First-principles data

We ran HSE06 hybrid DFT on Cd3SSe2 (space group Cc, #9) and found that its calculated smallest direct band-gap energy E_g,dir is 1.64 eV, its bandgap calculated with spin–orbit coupling (SOC) is 1.54 eV, its crystal density is 5.26 g/cm³ and its E_compound − E_competing phases is 4 meV/atom.
We ran HSE06 hybrid DFT on BaLaGaO4 (space group P212121) and found that its calculated smallest direct band-gap energy E_g,dir is 5.64 eV.
We ran HSE06 hybrid DFT on LiNiSbO4 (space group P4122) and found that its calculated smallest direct band-gap energy E_g,dir is 3.98 eV, its crystal density is 5.36 g/cm³ and its E_compound − E_competing phases is -19 meV/atom.
When BaCaP2Zn (space group Cmc2_1, #36) is calculated with HSE06 hybrid DFT, the calculated smallest direct band-gap energy E_g,dir is 1.33 eV and the bandgap calculated with spin–orbit coupling (SOC) is 1.18 eV.
When Hf2TiO6 (space group Pbcn) is calculated with HSE06 hybrid DFT, the calculated smallest direct band-gap energy E_g,dir is 5.18 eV, the bandgap calculated with spin–orbit coupling (SOC) is 5.17 eV, the crystal density is 8.09 g/cm³ and the E_compound − E_competing phases is 26 meV/atom.
When Au2BaS4Sn (space group C222_1, #20) is calculated with HSE06 hybrid DFT, the calculated smallest direct band-gap energy E_g,dir is 1.97 eV and the bandgap calculated with spin–orbit coupling (SOC) is 1.57 eV.
When scheelite-type AsO4Sm is calculated with HSE06 hybrid DFT (remark: 4f levels left out), the calculated smallest direct band-gap energy E_g,dir is 6.13 eV.
When CoNbO8Sr4 (space group Cmmm, #65) is calculated with HSE06 hybrid DFT, the calculated smallest direct band-gap energy E_g,dir is 3.74 eV.
We ran HSE06 hybrid DFT on AgCr3O8 (space group C2/m, #12) and found that its calculated smallest direct band-gap energy E_g,dir is 2.41 eV.
When La2NiO6Zn (space group P2_1/c, #14) is calculated with HSE06 hybrid DFT, the calculated smallest direct band-gap energy E_g,dir is 2.53 eV, the crystal density is 7.18 g/cm³ and the E_compound − E_competing phases is 47 meV/atom.
When ThNiSn (space group F-43m) is calculated with r2SCANh, the calculated smallest direct band-gap energy E_g,dir is 0.87 eV, the crystal density is 9.68 g/cm³ and the E_compound − E_competing phases is -138 meV/atom.
We ran HSE06 hybrid DFT on Ba2O6PbU (space group Fm-3m, #225) and found that its calculated smallest direct band-gap energy E_g,dir is 2.51 eV.
We ran HSE06 hybrid DFT on CdCu2Se3SiTe (space group Cm, #8) and found that its calculated smallest direct band-gap energy E_g,dir is 1.38 eV.
When GeNi2O4 (space group Fd-3m, #227) is calculated with r2SCAN meta-GGA, the calculated smallest direct band-gap energy E_g,dir is 2.36 eV and the bandgap calculated with spin–orbit coupling (SOC) is 2.35 eV.
In experiments on FLaSe (P63/mmc), the band gap is 2.81 eV (powder, diffuse reflectance). When FLaSe (space group P6_3/mmc, #194) is calculated with HSE06 hybrid DFT, the calculated smallest direct band-gap energy E_g,dir is 2.63 eV and the bandgap calculated with spin–orbit coupling (SOC) is 2.47 eV.
When PSr (space group P-62m, #189) is calculated with r2SCAN meta-GGA, the calculated smallest direct band-gap energy E_g,dir is 1.40 eV.